1. Ag2BeSiO4 (No. 82), temperature: 300: Boltzmann equation in PET-MAD, on a structure that the potential relaxed and DFT didn't direction-averaged lattice thermal conductivity at room temperature from the phonon BTE with a machine-learning interatomic potential 2.66 W m⁻¹ K⁻¹, lattice thermal conductivity along the most conductive direction at room temperature from the Boltzmann transport equation with a machine-learned potential 2.83 W m⁻¹ K⁻¹, lattice thermal conductivity along the least conductive direction at room temperature (BTE, machine-learned potential) 2.33 W m⁻¹ K⁻¹, ratio of maximum to minimum directional lattice thermal conductivity at room temperature from the Boltzmann transport equation with a machine learning interatomic potential 1.21, orientation-averaged phonon thermal conductivity at room temperature excluding phonon-isotope scattering (BTE with MLIP force constants) 2.67 W m⁻¹ K⁻¹, mean relative phonon linewidth at room temperature (BTE, machine-learning potential) 4.0 %
2. KTmS2 (No. 166), temperature: 300: Boltzmann equation in PET-OMat, on a structure that the potential relaxed and DFT didn't direction-averaged lattice thermal conductivity at room temperature from the phonon BTE with a machine-learning interatomic potential 3.85 W m⁻¹ K⁻¹, lattice thermal conductivity along the most conductive direction at room temperature from the Boltzmann transport equation with a machine-learned potential 4.75 W m⁻¹ K⁻¹, lattice thermal conductivity along the least conductive direction at room temperature (BTE, machine-learned potential) 2.04 W m⁻¹ K⁻¹, ratio of maximum to minimum directional lattice thermal conductivity at room temperature from the Boltzmann transport equation with a machine learning interatomic potential 2.32, orientation-averaged phonon thermal conductivity at room temperature excluding phonon-isotope scattering (BTE with MLIP force constants) 3.86 W m⁻¹ K⁻¹, mean relative phonon linewidth at room temperature (BTE, machine-learning potential) 2.1 %
3. RbAuO2 (Pmmm), temperature: 300: Boltzmann equation in PET-MAD, on a structure that the potential relaxed and DFT didn't direction-averaged lattice thermal conductivity at room temperature from the phonon BTE with a machine-learning interatomic potential 10.30 W m⁻¹ K⁻¹, lattice thermal conductivity along the most conductive direction at room temperature from the Boltzmann transport equation with a machine-learned potential 26.49 W m⁻¹ K⁻¹, lattice thermal conductivity along the least conductive direction at room temperature (BTE, machine-learned potential) 1.86 W m⁻¹ K⁻¹, ratio of maximum to minimum directional lattice thermal conductivity at room temperature from the Boltzmann transport equation with a machine learning interatomic potential 14.26, orientation-averaged phonon thermal conductivity at room temperature excluding phonon-isotope scattering (BTE with MLIP force constants) 10.34 W m⁻¹ K⁻¹, mean relative phonon linewidth at room temperature (BTE, machine-learning potential) 2.0 %
4. AgIn5Te8 (No. 111), temperature: 300: Boltzmann equation in PET-MAD, on a structure that the potential relaxed and DFT didn't direction-averaged lattice thermal conductivity at room temperature from the phonon BTE with a machine-learning interatomic potential 1.97 W m⁻¹ K⁻¹, lattice thermal conductivity along the most conductive direction at room temperature from the Boltzmann transport equation with a machine-learned potential 2.25 W m⁻¹ K⁻¹, lattice thermal conductivity along the least conductive direction at room temperature (BTE, machine-learned potential) 1.40 W m⁻¹ K⁻¹, ratio of maximum to minimum directional lattice thermal conductivity at room temperature from the Boltzmann transport equation with a machine learning interatomic potential 1.61, orientation-averaged phonon thermal conductivity at room temperature excluding phonon-isotope scattering (BTE with MLIP force constants) 1.98 W m⁻¹ K⁻¹, mean relative phonon linewidth at room temperature (BTE, machine-learning potential) 1.6 % [measured: thermal conductivity 1.08 W/(m K) (polycrystal, 295 K, laser flash)]